{"formula": "tetragonal TiNbRu2", "sg": "P4/mmm", "case": "+2% biaxial strain in the (001) plane, other dimensions held", "xc": "MACE-MPA-0 (machine-learned potential)", "total energy per atom referenced to zero strain [meV atom⁻¹]": 14.74, "average in-plane stress (tensile positive) [GPa]": 7.245}
{"formula": "rhombohedral Sb", "sg": "R-3m", "xc": "DFT-r2SCAN", "average volume per atom [Å³/atom]": 32, "experiment": "volume 30.21 Å³/atom (299 K, diffraction)"}
{"formula": "hexagonal AlCd2InO5", "sg": "P63/mmc", "case": "on the lattice of ScCd2InO5", "xc": "DFT-PBEsol", "theoretical lowest direct band-gap energy E_dir [eV]": 0.219}
{"formula": "monoclinic ordered W0.75Mo0.25", "sg": "P2/m", "case": "+1.5% uniaxial strain along [100], other dimensions held", "xc": "DFT-PBE", "D(E) averaged from about 0.2 eV below to about 0.2 eV above EF [states/eV per atom]": 0.492}
{"formula": "tetragonal Ca4ZnO5", "sg": "I4/mmm", "xc": "DFT-PBE", "average volume per atom [Å³/atom]": 13}
{"formula": "In3AlO6", "sg": "R3", "case": "+0.8% biaxial strain in the (0001) plane", "xc": "DFT-PBEsol", "total energy per atom referenced to zero strain [meV atom⁻¹]": 1.566, "average in-plane stress (tensile positive) [GPa]": 2.917}
{"formula": "trigonal ReTe2", "sg": "P-3m1", "xc": "DFT (LDA)", "net spin moment [Bohr magnetons per atom]": 0.3}
{"formula": "trigonal GaAl2As3", "sg": "P3m1", "xc": "DFT (LDA)", "directionally averaged hole effective mass (harmonic mean) [m_0]": 0.169}
{"formula": "ferroelectric LiTaO3", "sg": "R3c", "xc": "DFT-PBE", "energy relative to the Pnma phase [meV atom⁻¹]": -108.4}
{"formula": "Cu3Al", "sg": "P4/mmm", "xc": "DFT (LDA)", "theoretical band gap [eV]": 0.0}
{"formula": "rhombohedral ordered Sn0.5Ge0.5Te", "sg": "R-3m", "case": "+4.5% shear strain between [1-100] and [0001]", "xc": "DFT-PBEsol", "mean nearest-neighbor separation [angstrom]": 2.952, "shortest Ge nearest-neighbour distance [angstrom]": 2.917, "first-shell Ge bond distance (max.) [angstrom]": 3.004}
{"formula": "GaTeCl", "case": "two-dimensional structure", "xc": "PBE0@PBE", "theoretical band gap [eV]": 3.8}
{"formula": "cubic HfNiGe", "sg": "F-43m", "xc": "DFT-r2SCAN", "average volume per atom [Å³/atom]": 16}
{"formula": "GaB3P4", "sg": "Cm", "xc": "PET-MAD-S 1.6 (machine-learned potential)", "ΔHf [eV/atom]": -0.3}
{"formula": "rhombohedral Co2OS", "sg": "R-3m", "case": "no spin", "xc": "DFT (LDA)", "remark": "doubtful", "D(E) averaged from about 0.4 eV below to about 0.4 eV above EF [states/eV per atom]": 1.274}
{"formula": "trigonal ordered Ga0.5Al0.5N", "sg": "P3m1", "case": "+1% uniaxial strain along [0001]", "xc": "DFT-PBEsol", "remark": "without LO-TO splitting", "highest Γ-point phonon frequency [1/cm]": 690}